DFT results

SnAg2Se2Te (Cmc21) by PET-OMat-S (machine-learned potential) (remark: without LO-TO splitting) => highest-frequency Γ mode without LO–TO splitting 221 cm-1
CuAu2Pt3 (P-3m1) by SevenNet-l3i5 (machine-learned potential) (remark: without LO-TO splitting) => highest-frequency Γ mode without LO–TO splitting 223 cm-1
Ca4P2IBr (P2/m) by PET-MAD-S 1.6 (machine-learned potential) (remark: without LO-TO splitting) => highest-frequency Γ mode without LO–TO splitting 274 cm-1
SbS (P-3m1), +0.75% shear strain between [11-20] and [0001] by rVV10 (remark: without LO-TO splitting) => highest-frequency Γ mode without LO–TO splitting 256 cm-1
GaLiCl4 (I-4) by PBEsol (remark: without LO-TO splitting) => highest-frequency Γ mode without LO–TO splitting 363 cm-1
cristobalite-like BPO4 by PBEsol (remark: without LO-TO splitting) => highest-frequency Γ mode without LO–TO splitting 1098 cm-1
MgAg2SnTe4 (I-4), +2.4% uniaxial strain along [100], other dimensions held by MACE-MPA-0 (machine-learned potential) (remark: without LO-TO splitting) => highest-frequency Γ mode without LO–TO splitting 209 cm-1
Ga6AlAsSb6 (Imm2), +0.5% uniaxial strain along [100] by r2SCAN (remark: without LO-TO splitting) => highest-frequency Γ mode without LO–TO splitting 325 cm-1
NbAg3SeTe3 (R3m) by PET-OMat-S (machine-learned potential) (remark: without LO-TO splitting) => highest-frequency Γ mode without LO–TO splitting 285 cm-1
rock salt RaS by r2SCAN (remark: without LO-TO splitting) => highest-frequency Γ mode without LO–TO splitting 133 cm-1
half-Heusler NaZnSb (F-43m) by PBEsol (remark: without LO-TO splitting) => highest-frequency Γ mode without LO–TO splitting 197 cm-1
LaNiGe (I41md) by r2SCAN (remark: without LO-TO splitting) => highest-frequency Γ mode without LO–TO splitting 232 cm-1
Li2Ba2ZrS5 (C2/m), +1% biaxial strain in the (001) plane by r2SCAN (remark: without LO-TO splitting) => highest-frequency Γ mode without LO–TO splitting 447 cm-1
Ca2RbCsP2 (P4mm) by r2SCAN (remark: without LO-TO splitting) => highest-frequency Γ mode without LO–TO splitting 246 cm-1
HfSn2O6 (P-31m), +1.2% uniaxial strain along [0001] by LC-ωPBE (remark: without LO-TO splitting) => highest-frequency Γ mode without LO–TO splitting 756 cm-1
Sn2ZrS5Se (P3m1), +0.8% biaxial strain in the (0001) plane by PET-OMat-S+D3(BJ) (machine-learned potential) (remark: without LO-TO splitting) => highest-frequency Γ mode without LO–TO splitting 344 cm-1
SrLa2Te2F4 (I4/mmm) by r2SCAN (remark: without LO-TO splitting) => highest-frequency Γ mode without LO–TO splitting 359 cm-1
Ga2Au2ScCa (P-3m1), at 4 GPa by r2SCAN (remark: without LO-TO splitting) => highest-frequency Γ mode without LO–TO splitting 239 cm-1
Ag3Rb3Sb2 (R-3m) by PET-OMat-S+D3(BJ) (machine-learned potential) (remark: without LO-TO splitting) => highest-frequency Γ mode without LO–TO splitting 197 cm-1
Ni2ZnGe (P4/mmm) by HSE06 (remark: without LO-TO splitting) => highest-frequency Γ mode without LO–TO splitting 249 cm-1
GaCuO2 (I-42d) by PET-OMAD-S (machine-learned potential) (remark: without LO-TO splitting) => highest-frequency Γ mode without LO–TO splitting 637 cm-1; vs measured: GaCuO2 (rhombohedral delafossite, R-3m): highest zone-centre phonon 729 cm⁻¹ (Raman spectroscopy)
RhRuLa (Imma) by HSE06 (remark: without LO-TO splitting) => highest-frequency Γ mode without LO–TO splitting 264 cm-1
In2Al2N3Sb (Pm), +3% biaxial strain in the (100) plane, other dimensions held by PBEsol (remark: without LO-TO splitting) => highest-frequency Γ mode without LO–TO splitting 669 cm-1
ordered Sc0.5Al0.5N (P4mm) by r2SCAN (remark: without LO-TO splitting) => highest-frequency Γ mode without LO–TO splitting 852 cm-1